Computed values

crystal & symmetry & functional & remark & result & experimental value \\
\hline
Y$_3$CuNi$_2$ & P4/mmm, no. 123 & MACE-MPA-0 (machine-learned potential) & - & G$_H$ 29.20 GPa; VRH Young's modulus 77.56 GPa; elastic stiffness constant C$_{11}$ 123.3 GPa; elastic stiffness constant C$_{12}$ 48.77 GPa; elastic stiffness constant C$_{13}$ 50.80 GPa; elastic stiffness constant C$_{33}$ 128.8 GPa & - \\
Sc$_2$MnCo$_2$Sn & P$\bar{3}$m1, no. 164 & AM05 & doubtful: it includes the strain energy of another functional's geometry & heat of formation -0.2 eV per atom & - \\
rutile MoO$_2$ & P4$_2$/mnm, no. 136 & TM & - & average volume per atom 12 Å³/atom & volume 11.02 Å³/atom (diffraction) \\
BiTeO & I4/mmm, no. 139 & hybrid DFT (HSE06) & - & average volume per atom 23 Å³/atom & - \\
LaAuPb & P6$_3$mc, no. 186 & DFT-PBEsol & - & mass per unit volume 11.43 g/cc; average nearest-neighbor distance 2.973 Å; cell length a 4.843 Å; unit-cell edge length c 7.771 Å; average Au-site bond length (7 nearest neighbors) 3.030 Å & - \\
Cd$_3$ZnSeTe$_3$ & R3m, no. 160 & DFT (r2SCAN) & - & lowest zone-center optical phonon frequency (negative if imaginary) 24.44 1/cm; directionally averaged lattice thermal conductivity κ$_L$ at 300 K 3.816 W/m·K; κ$_{ph}$(300 K) perpendicular to the c axis 4.131 W/m·K; lattice thermal conductivity (κ$_{xx}$ + κ$_{yy}$ + κ$_{zz}$)/3 at 300 K with one isotope per element 3.865 W/m·K & - \\
Cs$_4$Zn$_2$SnSi & Amm2, no. 38 & hybrid DFT (HSE06) & - & mean separation ⟨d⟩ between tin and its 2 closest neighbors 2.621 Å & - \\
Lu$_2$OSeF$_2$ & R$\bar{3}$m, no. 166 & DFT (r2SCAN) & - & average volume per atom 15 Å³/atom & - \\